Calculated properties

1. thallium magnesium osmium oxide TlMg2OsO6 (R3): DFT-HSE06 calculated band gap 1.95 eV
2. tin oxide SnO (P21/c): DFT-HSE06 calculated band gap 1.72 eV [experimental value: SnO (P4/nmm): band gap 0.7 eV]
3. cesium scandium vanadium sulfide Cs7Sc4VS12 (P3m1), start: r²SCAN: GW (G0W0 from r2SCAN) calculated band gap 3.05 eV
4. AlPO4 (Cmmm): DFT-r2SCAN calculated band gap 4.08 eV [experimental value: AlPO4 (phase not stated): optical gap 8.1 eV]
5. lanthanum magnesium nickel nitride LaMgNiN3 (P4mm): DFT-r2SCAN calculated band gap 0.00 eV
6. Sn2Sb2O5 (C2221): DFT-r2SCAN calculated band gap 0.00 eV
7. lanthanum palladium vanadium oxide LaPd2VO6 (P42/nbc): DFT-r2SCAN calculated band gap 0.45 eV
8. NiTeO4 (P21/c): r2SCAN+U calculated band gap 1.77 eV
9. intermetallic Hf2Mn3Al (P63/mmc): DFT-PBEsol calculated band gap 0.00 eV
10. zirconium titanium oxide ZrTiO4 (Pca21): DFT-HSE06 calculated band gap 4.64 eV [experimental value: ZrTiO4 (alloy, Pbcn): band gap 3.65 eV (diffuse reflectance at room temperature)]
11. manganese ruthenium oxide MnRuO4 (I41md): DFT-HSE06 calculated band gap 1.21 eV
12. Ag11Mg11Fe3AlO3F39 (P1): DFT-HSE06 calculated band gap 2.37 eV